{"compound": "Sc3SeS2", "space_group": "Cmcm", "method": "r2SCAN-L", "V/N [A^3/atom]": 18.8}
{"compound": "CuAl2-type In2Cu", "method": "hybrid DFT (HSE06)", "V/N [A^3/atom]": 19.9}
{"compound": "InAu2Sb", "space_group": "Pm", "system": "-0.75% uniaxial strain along [010]", "method": "DFT (r2SCAN)", "V/N [A^3/atom]": 22.1}
{"compound": "Rb4I3BrF4", "space_group": "Amm2", "system": "+1% uniaxial strain along [001]", "method": "WC", "V/N [A^3/atom]": 28.0}
{"compound": "TiTe2", "space_group": "P63/mmc", "method": "r2SCAN+rVV10+SOC", "V/N [A^3/atom]": 27.3, "measured": "TiTe2 (P-3m1): volume = 26.76 Å³/atom (diffraction)"}
{"compound": "cubic potassium hexafluorogermanate", "method": "DFT (LDA)", "V/N [A^3/atom]": 13.8, "measured": "K2GeF6 (P-3m1): volume = 14.13 Å³/atom (diffraction)"}
{"compound": "Hf5Sc", "space_group": "P-62m", "method": "OFR2", "V/N [A^3/atom]": 22.0}
{"compound": "RhZr2Hf", "space_group": "P4/mmm", "method": "DFT-PBEsol", "V/N [A^3/atom]": 19.4}
{"compound": "CsRbS", "space_group": "P4/nmm", "method": "DFT (r2SCAN)", "V/N [A^3/atom]": 39.9}
{"compound": "Zn2Cu3Mo", "space_group": "P4/mmm", "method": "DFT (r2SCAN)", "V/N [A^3/atom]": 12.8}
{"compound": "3R-molybdenum disulphide", "system": "uniaxial strain ∥ [1-100]: -1%", "method": "r2SCAN+D3(BJ)", "V/N [A^3/atom]": 17.7, "measured": "unstrained MoS2 (R3m): volume = 17.73 Å³/atom (diffraction)"}
{"compound": "In6PBi4Sb", "space_group": "P3m1", "method": "MS1", "V/N [A^3/atom]": 35.5}